{"formula": "VN2F2", "sg": "P4/mmm", "xc": "r2SCAN+rVV10", "maximum on-site magnetic moment [μ_B]": 1.78, "net magnetization [T]": 0.00, "energy by which FM order is favored over the best competing order [meV per magnetic atom]": -165}
{"formula": "CsAg2F5", "sg": "Cmmm", "xc": "r²SCAN", "maximum on-site magnetic moment [μ_B]": 0.39, "net magnetization [T]": 0.00, "energy by which FM order is favored over the best competing order [meV per magnetic atom]": -50}
{"formula": "Na2FeF4", "sg": "Pbam", "xc": "r²SCAN", "remark": "the magnetic order is undecided", "maximum on-site magnetic moment [μ_B]": 3.40, "net magnetization [T]": 0.54, "energy by which FM order is favored over the best competing order [meV per magnetic atom]": 0.0}
{"formula": "VO2", "sg": "P21/c", "xc": "r²SCAN", "maximum on-site magnetic moment [μ_B]": 0.80, "net magnetization [T]": 0.35, "energy by which FM order is favored over the best competing order [meV per magnetic atom]": 17}
{"formula": "orthorhombic LiMnO2", "experiment": "ordered moment = 3.69 μB (for Mn, 11 K, neutron powder diffraction)", "xc": "r2SCANh", "maximum on-site magnetic moment [μ_B]": 3.23, "net magnetization [T]": 0.00, "energy by which FM order is favored over the best competing order [meV per magnetic atom]": -104}
{"formula": "MoO2", "sg": "C2/m", "xc": "r2SCAN+U", "maximum on-site magnetic moment [μ_B]": 1.30, "net magnetization [T]": 0.63, "magnitude of the spin polarization at the Fermi level [%]": 100, "energy by which FM order is favored over the best competing order [meV per magnetic atom]": 24}
{"formula": "Cu5Pd2O8", "sg": "Immm", "xc": "r²SCAN", "maximum on-site magnetic moment [μ_B]": 0.64, "net magnetization [T]": 0.06, "magnitude of the spin polarization at the Fermi level [%]": 85, "energy by which FM order is favored over the best competing order [meV per magnetic atom]": -23}
{"formula": "LiUOsO6", "sg": "R3", "xc": "r2SCAN+U", "maximum on-site magnetic moment [μ_B]": 1.22, "net magnetization [T]": 0.00, "energy by which FM order is favored over the best competing order [meV per magnetic atom]": -61.2}
{"formula": "YMnRh2", "sg": "Fm-3m", "xc": "r²SCAN", "maximum on-site magnetic moment [μ_B]": 4.13, "net magnetization [T]": 0.81, "magnitude of the spin polarization at the Fermi level [%]": 15, "energy by which FM order is favored over the best competing order [meV per magnetic atom]": 39}
{"formula": "KCu3Si4O12", "sg": "C2/m", "xc": "r²SCAN", "remark": "the magnetic order is undecided", "maximum on-site magnetic moment [μ_B]": 0.83, "net magnetization [T]": 0.20, "magnitude of the spin polarization at the Fermi level [%]": 100, "energy by which FM order is favored over the best competing order [meV per magnetic atom]": 0.0}
{"formula": "LiFeF4", "sg": "P-421m", "xc": "PBE+U", "maximum on-site magnetic moment [μ_B]": 3.94, "net magnetization [T]": 0.00, "energy by which FM order is favored over the best competing order [meV per magnetic atom]": -62}
{"formula": "KEuTiO4", "sg": "P4/nmm", "xc": "r²SCAN", "maximum on-site magnetic moment [μ_B]": 5.96, "net magnetization [T]": 0.73, "energy by which FM order is favored over the best competing order [meV per magnetic atom]": 6}
{"formula": "ZnCrF4", "sg": "P21/c", "xc": "r2SCAN+U", "remark": "the magnetic order is undecided", "maximum on-site magnetic moment [μ_B]": 3.10, "net magnetization [T]": 0.64, "energy by which FM order is favored over the best competing order [meV per magnetic atom]": 0.0}
{"formula": "CeIrGe", "sg": "Pnma", "xc": "r²SCAN", "maximum on-site magnetic moment [μ_B]": 0.61, "net magnetization [T]": 0.17, "magnitude of the spin polarization at the Fermi level [%]": 50, "energy by which FM order is favored over the best competing order [meV per magnetic atom]": 10}
{"formula": "Co2MnFe2SnO8", "sg": "C2/m", "xc": "r2SCAN+U", "maximum on-site magnetic moment [μ_B]": 4.21, "net magnetization [T]": 0.65, "energy by which FM order is favored over the best competing order [meV per magnetic atom]": -69}
{"formula": "Fe8Rh11", "sg": "I4/mmm", "xc": "r²SCAN", "maximum on-site magnetic moment [μ_B]": 3.44, "net magnetization [T]": 1.77, "magnitude of the spin polarization at the Fermi level [%]": 69, "energy by which FM order is favored over the best competing order [meV per magnetic atom]": 6}
{"formula": "CeIrBe", "sg": "P4/nmm", "xc": "r²SCAN", "remark": "the magnetic order is undecided", "maximum on-site magnetic moment [μ_B]": 0.71, "net magnetization [T]": 0.00, "magnitude of the spin polarization at the Fermi level [%]": 0.0, "energy by which FM order is favored over the best competing order [meV per magnetic atom]": -1}
{"formula": "Na4CuNi3O8", "sg": "C2/m", "xc": "r2SCAN+U", "remark": "the magnetic order is undecided", "maximum on-site magnetic moment [μ_B]": 1.00, "net magnetization [T]": 0.00, "energy by which FM order is favored over the best competing order [meV per magnetic atom]": -3.7}
{"formula": "Na3MnThCl9", "sg": "C2/m", "xc": "r2SCAN+U+rVV10", "remark": "the magnetic order is undecided", "maximum on-site magnetic moment [μ_B]": 4.52, "net magnetization [T]": 0.16, "energy by which FM order is favored over the best competing order [meV per magnetic atom]": 0.0}
{"formula": "Mn4C", "sg": "Pm-3m", "xc": "r²SCAN", "maximum on-site magnetic moment [μ_B]": 4.33, "net magnetization [T]": 1.00, "magnitude of the spin polarization at the Fermi level [%]": 22, "energy by which FM order is favored over the best competing order [meV per magnetic atom]": -228}
{"formula": "Heusler Pd2MnSn", "experiment": "ordered moment = 4.2 μB (for Mn), saturation moment per atom = 1.06 μB (L2_1)", "xc": "GGA-PBE", "maximum on-site magnetic moment [μ_B]": 3.96, "net magnetization [T]": 0.74, "magnitude of the spin polarization at the Fermi level [%]": 13, "energy by which FM order is favored over the best competing order [meV per magnetic atom]": 27}
{"formula": "Rb3NiCl5", "sg": "C2/m", "xc": "r2SCAN+U", "maximum on-site magnetic moment [μ_B]": 1.65, "net magnetization [T]": 0.00, "energy by which FM order is favored over the best competing order [meV per magnetic atom]": -12}
{"formula": "HfTiMn4Rh6", "sg": "C2/m", "xc": "r²SCAN", "maximum on-site magnetic moment [μ_B]": 3.95, "net magnetization [T]": 1.21, "magnitude of the spin polarization at the Fermi level [%]": 57, "energy by which FM order is favored over the best competing order [meV per magnetic atom]": 34}
{"formula": "AgVF7", "sg": "C2/m", "xc": "r2SCAN+U", "maximum on-site magnetic moment [μ_B]": 0.42, "net magnetization [T]": 0.00, "energy by which FM order is favored over the best competing order [meV per magnetic atom]": -49}
{"formula": "Ti4Co7Si4", "sg": "P-43m", "xc": "r²SCAN", "maximum on-site magnetic moment [μ_B]": 1.22, "net magnetization [T]": 0.33, "magnitude of the spin polarization at the Fermi level [%]": 65}
{"formula": "Hf9Zr4Fe23", "sg": "P31m", "xc": "r²SCAN", "maximum on-site magnetic moment [μ_B]": 2.61, "net magnetization [T]": 0.90, "magnitude of the spin polarization at the Fermi level [%]": 3, "energy by which FM order is favored over the best competing order [meV per magnetic atom]": 45}
{"formula": "SrMo6S8", "sg": "R-3", "xc": "r²SCAN", "maximum on-site magnetic moment [μ_B]": 0.16, "net magnetization [T]": 0.07, "magnitude of the spin polarization at the Fermi level [%]": 19, "energy by which FM order is favored over the best competing order [meV per magnetic atom]": 5}
{"formula": "V2Ni3Si", "sg": "R-3m", "xc": "r²SCAN", "remark": "the magnetic order is undecided", "maximum on-site magnetic moment [μ_B]": 1.58, "net magnetization [T]": 0.20, "magnitude of the spin polarization at the Fermi level [%]": 15, "energy by which FM order is favored over the best competing order [meV per magnetic atom]": -1}
{"formula": "MnFeO3", "sg": "Cc", "xc": "r²SCAN", "remark": "the magnetic order is undecided", "maximum on-site magnetic moment [μ_B]": 3.69, "net magnetization [T]": 0.00, "energy by which FM order is favored over the best competing order [meV per magnetic atom]": -221}
{"formula": "Li2Y4NiO8", "sg": "C2/m", "xc": "r2SCAN+rVV10", "remark": "the magnetic order is undecided", "maximum on-site magnetic moment [μ_B]": 1.65, "net magnetization [T]": 0.13, "energy by which FM order is favored over the best competing order [meV per magnetic atom]": 0.0}
{"formula": "MnWCl5", "sg": "P-6", "xc": "r2SCAN+U", "maximum on-site magnetic moment [μ_B]": 4.38, "net magnetization [T]": 0.43}
{"formula": "BaNiF4", "sg": "Cmc21", "experiment": "ordered moment = 2 μB (for Ni, roughly, at 4.2 K, by neutron diffraction, on a powder)", "xc": "r2SCAN+U", "maximum on-site magnetic moment [μ_B]": 1.73, "net magnetization [T]": 0.00, "energy by which FM order is favored over the best competing order [meV per magnetic atom]": -30}